Calculated properties

Within r2SCAN, CaLaCuO4 (No. 107) is found to have an average volume per atom of 12.5 Å^3/atom. MgSiSe3 (C2/m) was studied in HSE06, where its calculated band-gap energy equals 2.92 eV. Within HSE06, TlBiHgF6 (No. 174) is found to have a magnetization M of 0.00 μB/atom. Cu2InGaSe4 (No. 82) was studied in r2SCAN+rVV10, where its E_form equals -0.55 eV/atom. Within r2SCAN, ScAg2Ga (No. 225) is found to have an E_form of -0.29 eV/atom. Within r2SCAN, LiCoPdF6 (No. 163) is found to have a maximum atomic magnetic moment μ_max of 1.39 Bohr magnetons, a volume magnetization μ0M of 0.00 T and an E(lowest non-FM order) − E(FM) of -135 meV per magnetic atom. Within r2SCAN+rVV10, GeH (No. 164) is found to have an E_form of 0.11 eV/atom. Within PBE, ScNi4B (P6/mmm) is found to have a crystal density of 6.83 g cm⁻³, an energy relative to competing phases of 9 meV/atom, an atomization energy per atom of 5.37 eV/atom and an electronic DOS g(EF) of 0.44 per eV per atom. BaAl2Te4 (No. 66) was studied in r2SCAN+rVV10, where its average volume per atom equals 35.2 Å^3/atom. Measurements on BaAl2Te4 (P4/nbm) find a volume of 34.77 Å³/atom (diffraction). LiMg2Rh2Sb (No. 38) was studied in r2SCAN, where its average volume per atom equals 16.3 Å^3/atom. Within HSE06, AcMg3P3 (P63/mmc) is found to have a calculated band-gap energy of 1.47 eV. ordered LuI1.5Cl1.5 (No. 155) was studied in r2SCAN+rVV10, where its calculated band-gap energy equals 3.69 eV.